When Ti2Al2C3O (#164) is calculated with HSE06, the calculated band gap Eg is 0.00 eV.
When Ba2MnF7 (P21/c) is calculated with r²SCAN+U, the calculated band gap Eg is 2.65 eV.
When ScOsO4 (#14) is calculated with HSE06, the calculated band gap Eg is 2.03 eV.
We ran r²SCAN+rVV10 on MgZn2Be2Te5 (#115) and found that its calculated band gap Eg is 1.81 eV.
We ran HSE06 on Cs20P6TeCl14 (P-3) and found that its calculated band gap Eg is 1.40 eV.
We ran r2SCAN on MnAgAs (#129) and found that its calculated band gap Eg is 0.00 eV.
When CdNiO2 (#166) is calculated with r²SCAN+U, the calculated band gap Eg is 0.98 eV.
When SrCO3 (#176) is calculated with DD-RSH-CAM with spin-orbit coupling, the calculated band gap Eg is 8.77 eV.
We ran HSE06 on Mn3AgAsTe2 (#44) and found that its calculated band gap Eg is 0.95 eV.
We ran HSE06 on Al6Ta2WO9 (#150) and found that its calculated band gap Eg is 0.00 eV.
When NiCoMnMo4B7N7SeS7Br3Cl3 (#143) is calculated with HSE06, the calculated band gap Eg is 1.11 eV.
We ran r2SCAN on Ru3O8 (R3) and found that its calculated band gap Eg is 0.00 eV.
We ran r²SCAN+rVV10 on AsS2 (#4) and found that its calculated band gap Eg is 1.43 eV.
When AgRuO(PO4) (#12) is calculated with r²SCAN+rVV10, the calculated band gap Eg is 0.68 eV.
When K2TiO2Te (Cmcm) is calculated with HSE06, the calculated band gap Eg is 2.89 eV.
When BiNbO4 (#9) is calculated with DD-r²SCANH with spin-orbit coupling, the calculated band gap Eg is 4.61 eV. When BiNbO4 (Pnna) is measured, the band gap is 3.08 eV (powder, diffuse reflectance).